DFT (r2SCAN) predicts that Co5FeB2 [P2_1] has a net spin moment of 1.2 μB/atom.

DFT (PBEsol) predicts that the (10-10) surface of CaPtGe [P-62m] (12.1 Å film) has a density of states N(E) averaged over approximately E_F ± 0.2 eV of 0.456 states/eV per atom.

DFT (r2SCAN) gives the (1 0 0) surface plane of Al5ZrSc2 [I4/mmm] (thickness t = 4.1 Å) a density of states N(E) averaged over approximately E_F ± 0.2 eV of 0.730 states/eV per atom.

BLYP+U predicts that V4W2O11N [Cm] has a density of states N(E) averaged over approximately E_F ± 0.4 eV of 0.217 states/eV per atom, a spin polarization near the Fermi level of 96.08 % and a max. atomic spin moment m_s of 1.818 Bohr magnetons.

r²SCAN+D3(BJ) gives neutral V_Zr (site 2 of 3) in Zr5P2S4 [R-3m] (supercell of 33 atoms) a density of states N(E) averaged over approximately E_F ± 0.4 eV of 0.380 states/eV per atom.

DFT (PBEsol) predicts that the (11-20) surface of Ru2RhCoAl4 [R3m] (10.4 Å film) has a work function Φ of 4.8 eV.

DFT-LDA predicts that the (11-20) surface plane of zinc(II) oxide [R3m] (thickness t = 9.7 Å) has a CBM depth below vacuum of 4.5 eV. Measurements on ZnO (P63mc) find an electron affinity of 4.38 eV ((11-20) face).

BEEF-vdW gives Pt2Sn3 [P63/mmc] a density of states N(E) averaged over approximately E_F ± 0.4 eV of 0.371 states/eV per atom.

DFT (PBEsol) gives neutral V_Zn in Zn3CuAgLa [P-6m2] (supercell of 36 atoms) a density of states N(E) averaged over approximately E_F ± 0.4 eV of 0.502 states/eV per atom.

hybrid DFT (HSE06) gives Cd_Hg in SnHgCu2STe3 [Cm] (on 1 of 4 sublattice sites) a density of states N(E) averaged over approximately E_F ± 0.4 eV of 0.021 states/eV per atom.

DFT (r2SCAN) predicts that F_O in rutile vanadium dioxide (on 1 of 16 sublattice sites) has a lattice parameter a of 4.556 Å, a cell parameter along the c axis of 2.863 Å, an average bond length at the dopant site (3 nearest neighbors) of 2.127 Å and a change in average atomic volume of 1.805 %.

MEAM (force field) predicts that Pd3Co5 [R3m] has an elastic tensor component C44 of 79.92 GPa, a ν_H of 0.336, a v_L (polycrystal) of 5.768 km/s, a speed of sound (shear waves, polycrystal) of 2.865 km/s and an elastic Debye temperature θ_D of 411.0 K.

mBJ gives Bi substituting for Sn in SnTiO3 [Pm] (1 in 6) a total spin moment per cell of 1 Bohr magnetons and a max. atomic spin moment m_s of 0.268 Bohr magnetons.

HSEsol gives Hf substituting for Sr (site 1 of 2) in BaSr2Cu [R3m] (1 in 14) a density of states N(E) averaged over approximately E_F ± 0.4 eV of 0.894 states/eV per atom.

PET-OMAD-S (machine-learned potential) gives W_V in Rh3V [Pm-3m] (on 1 of 8 sublattice sites) a ΔE_sub of 0.5 eV.

DFT (r2SCAN) predicts that SnLaMg [I4/mmm] has a mean atomic volume of 29 Å³ per atom.

hybrid DFT (HSE06) predicts that Ag_Pd in Pd2Pt5Mg [C2/m] (on 1 of 8 sublattice sites) has a density of states N(E) averaged over approximately E_F ± 0.4 eV of 0.633 states/eV per atom.

WC gives VCoSrBaO6 [F-43m] (remark: doubtful: the cell and its end members may not have kept one structure) a ΔH_mix relative to Sr2CoVO6 (Fm-3m) and Ba2CoVO6 (Fm-3m) of 5.093 meV atom⁻¹.

BLYP gives the (11-20) surface plane of hexagonal tantalum diboride (thickness t = 7.7 Å) a work function Φ of 4.4 eV. Experiment gives TaB2 (P6/mmm) a work function of 4.09 eV (298 K).

DFT (PBEsol) gives Ni7PdFe4 [P-1] a density of states N(E) averaged over approximately E_F ± 0.4 eV of 1.014 states/eV per atom, a spin polarization near the Fermi level of -53.99 %, an isotropic shear modulus μ (Hill approximation) of 89.62 GPa, a Young's modulus (Voigt–Reuss–Hill average) of 235.7 GPa, a max. atomic spin moment m_s of 2.696 Bohr magnetons and a ν_H of 0.315.

hybrid DFT (HSE06) predicts that a (001)-cut slab of PbBa4At4 (about 11 Å thick, orientation given in the ordered crystal's axes, with iodine in place of the outermost astatine) has an IP of 3.2 eV.

DFT (r2SCAN) gives Ge_In (next to 3 As and 1 Sb) in Al6In2AsSb7 [P3m1] (on 1 of 6 sublattice sites) (remark: doubtful) a total spin moment per cell of 0.248 Bohr magnetons and a max. atomic spin moment m_s of 0.027 Bohr magnetons.

DFT (PBEsol) predicts that C substituting for N (next to 4 Ti and 2 Zr) in HfZr2Ti3N6 [P2/m] (1 in 12) has a ΔE_sub of 1.6 eV.

hybrid DFT (HSE06) predicts that the (0 1 0) surface plane of WTi5Ge2Si2 [Cmmm] (thickness t = 8.7 Å) has a work function Φ of 3.8 eV.

DFT (PBEsol) gives Na2Rb3CsAs2 [P3m1] an incompressibility of 14 GPa.

PET-MAD-S 1.6 (machine-learned potential) predicts that CdRb2F4 [I4/mmm] has a formation energy per atom of -2.8 eV atom⁻¹.

DFT (PBEsol) predicts that the (0 0 1) surface plane of MnP-type nickel monosilicide [Pnma] (thickness t = 5.5 Å) has a work function Φ of 4.3 eV. In experiments on NiSi (Pnma), the work function is 4.82 eV.

hybrid DFT (HSE06) predicts that a neutral W vacancy (next to 6 Te) in W2MoSe2Te4 [P3m1] (36-atom cell) has a calculated HOMO-LUMO gap of 0.000 eV.

DFT (PBEsol) predicts that the (10-10) surface of NbWMn4 [P-3m1] (12.2 Å film) (remark: doubtful: the cells may be in different spin or electronic states, so their differences needn't come from the stated change) has a work function Φ of 4.4 eV.

DFT (r2SCAN) gives neutral V_Ir in AlCoIrTi [P4mm] (pure-element reservoirs, 32-atom supercell) an E_form of 1.5 eV.

PET-MAD-S 1.6 (machine-learned potential) gives InCu3Au [Imma] a lowest q = 0 optical phonon frequency ν_opt (minus sign if imaginary) of 47.08 cm-1.

hybrid DFT (HSE06) gives SnPd2Ti2 [R-3m] a calculated electronic band gap of 0.0 eV.